Computed values

rSCAN gives a free-standing 2D crystal of CuF2 (ε_biax = +1.2% in plane) a magnetization M of 0.33 μ_B/atom. rev-vdW-DF2 gives NiFeSe2 [P-4m2, no. 115] (remark: not the ground state) a magnetization M of 0.36 μ_B/atom. DFT (PBE) predicts that YFe4Si [P6/mmm, no. 191] has a magnetization M of 0.00 μ_B/atom. PBE+U predicts that NaNiRhF6 [P42nm] has a magnetization M of 0.22 μ_B/atom. optB86b-vdW+U predicts that Ba2MnCdO4 [P4/mmm] (+2.4% biaxial strain in the (001) plane) has a magnetization M of 0.00 μ_B/atom. DFT (PBE) gives Hf3Ti2Ga3 [P63/mcm, no. 193] a magnetization M of 0.08 μ_B/atom. DFT (PBE) predicts that MnNbI6 [P-31m] has a magnetization M of 0.50 μ_B/atom. DFT (r2SCAN) gives CaMnBi2 [P4/nmm, no. 129] a magnetization M of 0.00 μ_B/atom. DFT (PBE) gives CrMn3O8 [C2/m, no. 12] (uniaxial strain ε = -1.6% along [001]) a magnetization M of 0.09 μ_B/atom. vdW-DF-cx gives MnCoB8 [P2/m] a magnetization M of 0.06 μ_B/atom. PW91 gives Co2Ge [Pnma] (+2% biaxial strain in the (010) plane) a magnetization M of 0.31 μ_B/atom. optB86b-vdW predicts that TiNbCo6 [P-6m2, no. 187] has a magnetization M of 0.00 μ_B/atom. rSCAN predicts that IrMn [P4/mmm, no. 123] (remark: not the ground state) has a magnetization M of 1.51 μ_B/atom. DFT (r2SCAN) gives Sr2Mn2ZnAs3 [I4mm, no. 107] (remark: not the ground state) a magnetization M of 0.81 μ_B/atom. hybrid DFT (HSE06) gives a free-standing 2D crystal of CoBr2 a magnetization M of 1.00 μ_B/atom. DFT (PBE) gives Cu2CrSnS4 [I-42m, no. 121] a magnetization M of 0.26 μ_B/atom. DFT (PBE) gives NbMoO5 [Amm2, no. 38] (pressurized to 4 GPa) a magnetization M of 0.09 μ_B/atom. DFT (PBE) predicts that TiMoN2 [P3m1, no. 156] (biaxially strained by -3% in the (0001) plane) has a magnetization M of 0.00 μ_B/atom. DFT (PBEsol) predicts that Ni has a magnetization M of 0.59 μ_B/atom. In the lab, it shows a saturation moment per atom of 0.616 μB. DFT (r2SCAN) predicts that Ba2MnB2O6 [R-3m, no. 166] has a magnetization M of 0.00 μ_B/atom. DFT (PBE) predicts that AgCd2FeTe4 [Cm] (+2% biaxial strain in the (001) plane) has a magnetization M of 0.51 μ_B/atom. DFT (PBEsol) predicts that ordered Ta0.5Nb0.5Co2 [R-3m, no. 166] (under biaxial strain of +4.5% in the (0001) plane, other dimensions fixed) has a magnetization M of 0.27 μ_B/atom. DFT (PBEsol) predicts that a free-standing 2D crystal of VTe2 has a magnetization M of 0.30 μ_B/atom. mBJ predicts that MnO2 [P42nm, no. 102] (uniaxial strain ε = +1% along [110]) has a magnetization M of 0.00 μ_B/atom. PBE+U gives Co2SnWO7 [Cm] a magnetization M of 0.55 μ_B/atom. DFT (PBEsol) gives Co3Ni3PdZn [P4mm, no. 99] (biaxially strained by -1.5% in the (110) plane) a magnetization M of 0.87 μ_B/atom. PBE+U predicts that Mn5ZnO8 [F-43m, no. 216] has a magnetization M of 1.50 μ_B/atom. DFT-LDA predicts that ordered VS0.5Se1.5 [P3m1, no. 156] has a magnetization M of 0.08 μ_B/atom. DFT (r2SCAN) gives AlB2-type CrB2 (pressurized to 4 GPa) a magnetization M of 0.66 μ_B/atom. DFT (PBE) predicts that EuPd2Ge2 [P4/nmm, no. 129] (pressurized to 4 GPa) has a magnetization M of 1.37 μ_B/atom. hybrid DFT (HSE06) predicts that Fe2SbTe [P-6m2, no. 187] (uniaxial strain ε = -0.8% along [0001]) has a magnetization M of 1.12 μ_B/atom. PBE+U gives Ba3YFeO6 [R-3c] a magnetization M of 0.46 μ_B/atom.